{"compound": "InNbO4", "space_group": "P2/c", "method": "DSH", "calculated smallest direct gap [eV]": 5.959}
{"compound": "Li3TaO4", "space_group": "I-43m", "observed": "Li3TaO4 (alloy, Fm-3m): smallest direct gap 4.95 eV (diffuse reflectance)", "method": "evGW0@r2SCAN", "calculated smallest direct gap [eV]": 7.320}